First-principles data

Formula; Symmetry; Case; Theory; Remark; Result; observed
Co4FePt; Pmm2, #25; -; GGA-PBEsol; -; "unit cell dimension a 2.569 Å; lattice parameter b 3.480 Å; c 7.682 Å; ρ_calc 11.77 g/cc; mean nearest-neighbour distance 2.423 Å"; -
AlGaIn2Ni12; I4/mmm, #139; -0.8% biaxial strain in the (001) plane; GGA-PBEsol; -; "unit cell dimension a 5.080 Å; c 14.46 Å; ρ_calc 9.175 g/cc; mean nearest-neighbour distance 2.490 Å; distance from gallium to the closest atom in its first coordination shell 2.474 Å; longest Ga bond length in the first coordination shell 2.540 Å"; -
AlH6Nd; R-3m, #166; -; GGA-PBEsol; not the ground state; "unit cell dimension a 6.258 Å; c 6.068 Å; ρ_calc 4.291 g/cc; mean nearest-neighbour distance 1.802 Å"; a = 6.385, c = 6.174 Å (powder, diffraction refinement)
MgNaSb; P4/nmm, #129; +2% uniaxial strain along [110]; GGA-PBEsol; -; "unit cell dimension a 4.637 Å; c 7.599 Å; ρ_calc 3.438 g/cc; mean nearest-neighbour distance 2.981 Å; distance from sodium to the closest atom in its first coordination shell 3.161 Å; longest Na bond length in the first coordination shell 3.975 Å"; unstrained MgNaSb (P4/nmm): a = 4.653 Å
Co2Cu3Ni2; Imm2, #44; at 16 GPa; GGA-PBEsol; -; "unit cell dimension a 2.404 Å; lattice parameter b 3.474 Å; c 16.89 Å; ρ_calc 10.02 g/cc; mean nearest-neighbour distance 2.399 Å; distance from nickel to the closest atom in its first coordination shell 2.392 Å"; -
CrHfN; P4/nmm, #129; -1% uniaxial strain along [001]; r²SCAN; -; "unit cell dimension a 3.109 Å; c 7.293 Å; ρ_calc 11.52 g/cc; mean nearest-neighbour distance 2.111 Å; distance from chromium to the closest atom in its first coordination shell 2.062 Å; longest Cr bond length in the first coordination shell 2.062 Å"; -
LiCd2InSe4; I-42m; +3% biaxial strain in the (001) plane; HSE; -; "unit cell dimension a 6.261 Å; c 11.52 Å; ρ_calc 4.872 g/cc; mean nearest-neighbour distance 2.622 Å; distance from lithium to the closest atom in its first coordination shell 2.613 Å; longest Li bond length in the first coordination shell 2.613 Å"; -
ordered Ti0.5Hf0.5N; R-3m, #166; -; r²SCAN; -; "unit cell dimension a 3.117 Å; c 15.11 Å; ρ_calc 9.973 g/cc; mean nearest-neighbour distance 2.188 Å; distance from hafnium to the closest atom in its first coordination shell 2.213 Å; longest Hf bond length in the first coordination shell 2.213 Å"; -
B2Co2LaO3Y2; I4/mmm, #139; -; r²SCAN; -; "unit cell dimension a 3.524 Å; c 20.29 Å; ρ_calc 6.645 g/cc; mean nearest-neighbour distance 2.069 Å; distance from yttrium to the closest atom in its first coordination shell 2.532 Å; longest Y bond length in the first coordination shell 2.844 Å"; -
CuEuFTe; P4/nmm, #129; -; GGA-PBEsol; -; "unit cell dimension a 4.145 Å; c 8.969 Å; ρ_calc 7.804 g/cc; mean nearest-neighbour distance 2.559 Å"; -
MgO6Sn5; P4mm, #99; +2% biaxial strain in the (001) plane; r²SCAN+D3(BJ); -; "unit cell dimension a 3.896 Å; c 13.95 Å; ρ_calc 5.596 g/cc; mean nearest-neighbour distance 2.176 Å; distance from magnesium to the closest atom in its first coordination shell 1.986 Å; longest Mg bond length in the first coordination shell 1.986 Å"; -
Mn2NiPdSb2; R3m, #160; -1% biaxial strain in the (0001) plane; GGA-PBEsol; -; "unit cell dimension a 4.168 Å; c 21.02 Å; ρ_calc 8.167 g/cc; mean nearest-neighbour distance 2.529 Å; distance from palladium to the closest atom in its first coordination shell 2.593 Å; longest Pd bond length in the first coordination shell 2.697 Å"; -
Ir2Si2Y; P4/nmm, #129; +1.2% uniaxial strain along [001]; r²SCAN; -; "unit cell dimension a 4.095 Å; c 9.943 Å; ρ_calc 10.54 g/cc; mean nearest-neighbour distance 2.546 Å; distance from silicon to the closest atom in its first coordination shell 2.384 Å; longest Si bond length in the first coordination shell 2.423 Å"; unstrained Ir2Si2Y (P4/nmm): a = 4.072, c = 9.72 Å (293 K, diffraction)
CuAu5In2; Pmm2; -2% biaxial strain in the (010) plane; r²SCAN; -; "unit cell dimension a 4.535 Å; lattice parameter b 6.252 Å; c 5.021 Å; ρ_calc 14.91 g/cc; mean nearest-neighbour distance 2.828 Å; distance from indium to the closest atom in its first coordination shell 2.828 Å"; -
Ag3HfNaTe4; P-43m, #215; -; GGA-PBEsol; -; "unit cell dimension a 6.541 Å; ρ_calc 6.143 g/cc; mean nearest-neighbour distance 2.766 Å"; -
AuPd5Sn4; Immm, #71; -; r²SCAN; -; "unit cell dimension a 3.629 Å; lattice parameter b 8.483 Å; c 12.54 Å; ρ_calc 10.36 g/cc; mean nearest-neighbour distance 2.727 Å"; -
Ag3In; I4/mmm, #139; -; r²SCAN; -; "unit cell dimension a 4.211 Å; c 8.290 Å; ρ_calc 9.906 g/cc; mean nearest-neighbour distance 2.954 Å; distance from indium to the closest atom in its first coordination shell 2.954 Å; longest In bond length in the first coordination shell 2.977 Å"; -
Co2PdFe4; I4mm; +0.8% biaxial strain in the (110) plane; r²SCAN; -; "unit cell dimension a 2.848 Å; c 21.05 Å; ρ_calc 8.713 g/cc; mean nearest-neighbour distance 2.462 Å; distance from iron to the closest atom in its first coordination shell 2.408 Å; longest Fe bond length in the first coordination shell 2.939 Å"; -
MgS4Te2Zn5; R3, #146; -; HSE; -; "unit cell dimension a 6.982 Å; c 19.84 Å; ρ_calc 4.369 g/cc; mean nearest-neighbour distance 2.409 Å"; -
C4MnNS5; C2/c; at 2 GPa; rVV10; -; "unit cell dimension a 12.34 Å; lattice parameter b 6.824 Å; c 10.55 Å; ρ_calc 2.167 g/cc; mean nearest-neighbour distance 1.563 Å; distance from manganese to the closest atom in its first coordination shell 1.702 Å"; -
Cl4FePd; I-4, #82; spins parallel; GGA-PBEsol; -; "unit cell dimension a 7.011 Å; c 6.193 Å; ρ_calc 3.317 g/cc; mean nearest-neighbour distance 2.238 Å"; -
SnTe3; P4/nmm, #129; -; r²SCAN; -; "unit cell dimension a 4.429 Å; c 13.14 Å; ρ_calc 6.460 g/cc; mean nearest-neighbour distance 3.096 Å"; -
B2CRh2Y; I4/mmm, #139; at 10 GPa; r²SCAN; -; "unit cell dimension a 3.715 Å; c 10.20 Å; ρ_calc 7.746 g/cc; mean nearest-neighbour distance 1.892 Å; distance from rhodium to the closest atom in its first coordination shell 2.145 Å; longest Rh bond length in the first coordination shell 2.145 Å"; -
ordered GaSe0.5S0.5; P2/m, #10; -; HSE06+D3; -; "unit cell dimension a 6.368 Å; lattice parameter b 3.682 Å; c 8.293 Å; ρ_calc 4.413 g/cc; mean nearest-neighbour distance 2.364 Å"; -
Ga4In3P3Sb4; R3m, #160; -; r²SCAN; -; "unit cell dimension a 4.261 Å; c 73.72 Å; ρ_calc 5.171 g/cc; mean nearest-neighbour distance 2.561 Å; distance from phosphorus to the closest atom in its first coordination shell 2.366 Å; longest P bond length in the first coordination shell 2.592 Å"; -
CaO9Sr2Ti3; Pm, #6; -; r²SCAN; -; "unit cell dimension a 5.505 Å; lattice parameter b 23.21 Å; c 5.509 Å; ρ_calc 4.747 g/cc; mean nearest-neighbour distance 2.022 Å; conventional-cell β 90.12 degrees"; -
Ru4Sc3V; R-3m, #166; -; r²SCAN; -; "unit cell dimension a 4.444 Å; c 21.78 Å; ρ_calc 7.889 g/cc; mean nearest-neighbour distance 2.625 Å; distance from ruthenium to the closest atom in its first coordination shell 2.598 Å; longest Ru bond length in the first coordination shell 3.294 Å"; -
AgCuGa3Ni3; Pmm2, #25; -0.75% biaxial strain in the (100) plane; r²SCAN; -; "unit cell dimension a 2.758 Å; lattice parameter b 7.307 Å; c 5.125 Å; ρ_calc 8.947 g/cc; mean nearest-neighbour distance 2.449 Å; distance from gallium to the closest atom in its first coordination shell 2.428 Å"; -
C2N4O4S3; C2/c; -3% biaxial strain in the (001) plane; HSE06+D3; -; "unit cell dimension a 13.96 Å; lattice parameter b 8.199 Å; c 8.599 Å; ρ_calc 2.034 g/cc; mean nearest-neighbour distance 1.370 Å; distance from nitrogen to the closest atom in its first coordination shell 1.218 Å"; C2N4O4S3 (C2/c): b = 8.436 Å (single crystal, 293 K, single-crystal X-ray diffraction, on the paper's own axes)
HfO2; Pca21, #29; -1.5% uniaxial strain along [001]; HSE; -; "unit cell dimension a 5.260 Å; lattice parameter b 5.053 Å; c 4.986 Å; ρ_calc 10.55 g/cc; mean nearest-neighbour distance 2.060 Å; distance from oxygen to the closest atom in its first coordination shell 2.034 Å"; unstrained HfO2 (tetragonal, P42/nmc): density 10010 kg/m³
GePdPt; P63mc, #186; -1.2% biaxial strain in the (0001) plane; r²SCAN; -; "unit cell dimension a 4.042 Å; c 6.766 Å; ρ_calc 12.98 g/cc; mean nearest-neighbour distance 2.492 Å; distance from platinum to the closest atom in its first coordination shell 2.475 Å; longest Pt bond length in the first coordination shell 2.943 Å"; -
W2Au10Zn3Pd; Amm2; -; r²SCAN; -; "unit cell dimension a 5.930 Å; lattice parameter b 7.645 Å; c 11.64 Å; ρ_calc 16.61 g/cc; mean nearest-neighbour distance 2.773 Å; distance from gold to the closest atom in its first coordination shell 2.764 Å"; -